DFT results

| compound | space group | system | expt. | theory | remark | result |
|---|---|---|---|---|---|---|
| rutile-type BeF2 | P42/mnm | - | - | GW (G0W0@PBE) | - | calculated minimum direct energy gap 12.81 eV |
| ZnPbS<sub>2</sub> | #166 | - | - | AM05 | - | enthalpy of formation -0.42 eV per atom |
| TiMnKO<sub>4</sub> | #26 | - | - | r2SCAN | - | magnetic moment 0.57 Bohr magnetons per atom |
| cubic barium zirconium oxide | - | uniaxial strain ε = -2.4% along [111] | - | PET-MAD-S 1.6 (machine-learned potential) | - | lowest q = 0 optical phonon frequency ν<sub>opt</sub> (minus sign if imaginary) 102.5 cm-1 |
| NiPt<sub>2</sub>CoFe<sub>4</sub> | #8 | -0.75% isotropic strain within the (001) plane | - | optB88-vdW | - | magnetic moment 1.66 Bohr magnetons per atom |
| zinc-blende Si<sub>0.5</sub>Ge<sub>0.5</sub> | - | - | - | PBE | - | VRH shear modulus G 55.32 GPa; VRH-averaged elastic modulus E 133.1 GPa; relative total energy (Pmc21 phase taken as zero) 9.24 meV per atom |
| ordered In<sub>0.75</sub>Ga<sub>0.25</sub>Te | #97 | - | - | r2SCAN | - | orientationally averaged effective hole mass (harmonic average) 0.353 m_0 |
| Cu<sub>3</sub>PS<sub>4</sub> (copper(I) tetrathiophosphate) | #4 | - | - | rSCAN | - | DOS near E<sub>F</sub> (about ±0.4 eV) 0.449 states/eV per atom |
| GaSb (gallium(III) antimonide) | - | - | bulk modulus = 56.14 GPa (298 K, isothermal) | r2SCAN | - | K<sub>0</sub> 52 GPa |
| NbVSe4 | P-6m2 | - | - | LDA | - | magnetic moment 0.13 Bohr magnetons per atom |
| K<sub>6</sub>NCl<sub>3</sub> | #225 | - | - | PBEsol+D3 | - | enthalpy of formation -1.14 eV per atom |
| α-trigermanium tetranitride | - | - | - | PBEsol | - | electron effective mass 0.26 m_0 |
| NbTi3O8 | Immm | -1.5% biaxial strain in the (001) plane, other dimensions held | - | PBE | doubtful: the average over energy may be far from the value at the Fermi level itself, and can even change the other way | DOS near E<sub>F</sub> (about ±0.4 eV) 0.340 states/eV per atom |
| PdFeMn | #8 | lattice fixed to that of MnFeNi | - | PBE | - | DOS near E<sub>F</sub> (about ±0.4 eV) 1.073 states/eV per atom; maximum local spin moment 1.533 μ_B |
| HgBr (mercury monobromide) | #139 | +1.6% uniaxial deformation along [100], cell otherwise fixed | - | r2SCAN | doubtful | orientationally averaged effective hole mass (harmonic average) 0.761 m_0 |
| SnNiIn<sub>2</sub> | #156 | - | - | r2SCAN | - | DOS near E<sub>F</sub> (about ±0.2 eV) 0.501 states/eV per atom |
| PbS (lead monosulfide) | - | 2D slab, lattice fixed to that of PbSe | - | PBEsol | - | electron affinity (EA) 3.19 eV |
| alpha-GaPO4 | P3121 | - | volume = 12.74 Å³/atom (293 K, diffraction) | MACE-MPA-0 (machine-learned potential) | - | cell volume per atom 13.8 Å3/atom |
| Re<sub>2</sub>WS<sub>3</sub>Se<sub>3</sub> | - | 2D slab | - | PBE | - | calculated minimum direct energy gap 0.487 eV |
| HgS (mercury(II) sulfide) | #186 | uniaxial strain ε = -1% along [11-20] | - | Stillinger-Weber (force field) | - | elastic strain energy 0.536 meV per atom; σ<sub>uniaxial</sub> (tensile > 0) -0.683 GPa |
| H<sub>12</sub>CuSnN<sub>2</sub>O<sub>6</sub> | #2 | +3% isotropic strain within the (100) plane | - | HSE06 | - | calculated bandgap 4.05 eV |
| sinoite (disilicon dinitride oxide) | - | -3% isotropic strain within the (010) plane | - | PET-OMat-S (machine-learned potential) | without LO-TO splitting | highest Γ-point phonon frequency 1080 cm-1 |
| zinc-blende gallium mononitride | #216 | - | band gap = 3.3 eV (zincblende, 0 K) | PBE0 | - | calculated minimum direct energy gap 3.322 eV |
| In<sub>6</sub>Ag<sub>4</sub>Rb | #187 | external pressure of 4 GPa | - | r2SCAN | - | cell volume per atom 22.7 Å3/atom |
| ordered Si<sub>0.5</sub>Ge<sub>0.4</sub>Sn<sub>0.1</sub> | #160 | - | - | r2SCAN | - | unit cell dimension a 3.981 angstrom; unit-cell parameter c 49.03 angstrom; ρ<sub>calc</sub> 4.069 g/cm³; average nearest-neighbor distance 2.415 angstrom; minimum first-shell distance around Ge 2.398 angstrom; longest Ge–neighbour distance in the first coordination sphere 2.538 angstrom |
| Zr3SiO8 | P2/m | - | - | optB86b-vdW | - | calculated minimum direct energy gap 2.677 eV |
| α-germanium(II) telluride | - | - | a = 4.17, c = 10.66 Å (rhombohedral) | PBE | doubtful | unit-cell parameter c 10.93 angstrom |
| Au<sub>3</sub>K<sub>3</sub>Sb<sub>2</sub> | #166 | uniaxial strain ε = -1.5% along [0001] | - | PBE | - | mean transverse normal strain 0.555 % |
| rock-salt lanthanum monosulphide | - | - | volume = 25.08 Å³/atom (diffraction) | PBEsol | - | cell volume per atom 24.5 Å3/atom |
| Li5V8O16 | P-1 | - | - | PBE+U | - | magnetic moment 0.03 Bohr magnetons per atom |
| GaIrCu<sub>2</sub> | #225 | external pressure of 15 GPa | - | TPSS | - | DOS near E<sub>F</sub> (about ±0.2 eV) 0.415 states/eV per atom; average v<sub>F</sub> 7.243 10⁵ m/s |
| scheelite-type calcium selenate | - | - | - | GLLB-SC | - | calculated bandgap 6.01 eV |